First-principles data

crystal & symmetry & system & method & remark & result & observed \\
\hline
tetragonal Pb$_{2}$BiVO$_{6}$ & P4/mmm & - & DFT (PBEsol) & not the ground state & lattice parameter a 4.159 Å; lattice constant c 8.118 Å; ρ 9.109 g/cm^3; average nearest-neighbour interatomic distance 2.118 Å & - \\
triclinic V$_{2}$O$_{5}$ & P$\bar{1}$ & (100) in-plane biaxial strain of +1% & PBE+D3(BJ) & - & mean atomic volume 13.2 Å³/atom & unstrained V2O5 (Pmmn): volume = 12.65 Å³/atom (diffraction) \\